DFT results

formula	space group	system	functional	remark	result	measured
TiS2	P-3m1	sheet, 2 layers	r2SCAN+rVV10	doubtful	electronic DOS in a window of about ±0.2 eV centered on the Fermi energy 0.080 states/eV per atom	-
ordered Sc0.75Al0.25N(010)	C2/m	thickness t = 7.7 Å	PBEsol	-	surface formation energy 2.9 J m-2	-
GeSe2	I-42d	neutral Se vacancy, 24-atom cell, Ge-rich	LDA	doubtful: it relaxed to a cell whose proportions differ from the given one's by over 8%	E_form 1.0 eV	-
delta-Ni2Al3(10-10)	P-3m1	thickness t = 3.5 Å	PBE	-	electronic DOS in a window of about ±0.2 eV centered on the Fermi energy 0.704 states/eV per atom	-
PbBr2	R-3m	sheet, number of layers: 3	LDA	-	computed minimum direct band gap 2.418 eV	bulk PbBr2 (Pnma): band gap = 4.1 eV (8 K, two-photon excitation spectroscopy)
Ru2CuAl	Pmn21	-	PBEsol	-	electronic DOS in a window of about ±0.4 eV centered on the Fermi energy 0.947 states/eV per atom	-
Fe3CoPdNi	Amm2	(010) surface, 5.6 Å film	r2SCAN+rVV10	-	electronic DOS in a window of about ±0.2 eV centered on the Fermi energy 0.818 states/eV per atom; spin polarization near E_F -64.03 %; maximum site-projected spin moment 3.288 μB	-
ordered Sn0.5Ge0.5	F-43m	neutral Sn self-interstitial (Sn_i), 32-site supercell, μ_Sn at the Sn-rich limit	PBEsol	-	E_form 2.7 eV	-
ScAlO3	R3c	neutral O vacancy (VO), 40-atom host supercell	PBEsol	-	average outward relaxation of the first-neighbor shell around the defect -0.012 Å; maximum host-atom displacement 0.044 Å	-
Pt2Ni6GeSi3	Pm	neutral Ni vacancy (VNi) (site 1 of 6), 24-atom host supercell	PBEsol	-	average outward relaxation of the first-neighbor shell around the defect -0.030 Å; maximum host-atom displacement 0.114 Å	-
KLuF4	R-3m	neutral K-on-Lu antisite, 24-atom cell, from the pure elements	PBEsol	doubtful	E_form 12.8 eV	-
C15 CaRh2	-	-	PBE	-	unit-cell parameter a 7.563 Å	a = 7.525 Å (C15)
NiCu(11-20)	P-6m2	thickness t = 8.6 Å	PBEsol	-	electronic DOS in a window of about ±0.2 eV centered on the Fermi energy 1.197 states/eV per atom; maximum site-projected spin moment 0.486 μB	-
ordered SnS1.75Se0.25	Pm	sheet, 1L	optB88-vdW	doubtful	conduction band minimum below the vacuum level 5.4 eV	-
CrPAs(100)	C2/m	thickness t = 3.6 Å	PBEsol	doubtful	electronic DOS in a window of about ±0.2 eV centered on the Fermi energy 0.823 states/eV per atom	-
ordered HgSe0.5Te0.5(11-20)	R3m	thickness t = 6.9 Å	RPBE	doubtful: it includes the strain energy of another functional's geometry	surface formation energy 0.1 J m-2	-
SrAlSnH(11-20)	P3m1	thickness t = 8.9 Å	PBEsol	-	surface formation energy 0.8 J m-2	-
ordered Al0.75In0.25N	P-43m	-	PBE	-	mean atomic volume 12 Å³/atom	-
HfZrSe2Te2	P-3m1	Hf-site Nb (NbHf), 1 out of 4	vdW-DF	doubtful: it includes the strain energy of another functional's geometry	energy of substitution 1.5 eV	-
CoNiSi(100)	Pmn21	thickness t = 5.5 Å	r2SCAN	doubtful: it includes the strain energy of another functional's geometry	surface formation energy 2.6 J m-2	-
ScVSi2S2	P4mm	-	PBEsol	-	electronic DOS in a window of about ±0.4 eV centered on the Fermi energy 0.450 states/eV per atom	-
In2GaAlN4	Pm	neutral Ga vacancy (VGa), 32-atom supercell, elemental reference states	SevenNet-l3i5 (machine-learned potential)	-	E_form 6.7 eV	-
Zn2GaAl3O8	Cm	neutral O vacancy (VO) (site 4 of 8), 28-atom host supercell	LDA	-	average outward relaxation of the first-neighbor shell around the defect -0.105 Å; maximum host-atom displacement 0.350 Å	-
rutile MgF2	P42/mnm	(001) surface, 7.5 Å film	PW91	doubtful: it includes the strain energy of another functional's geometry	surface formation energy 1.0 J m-2	-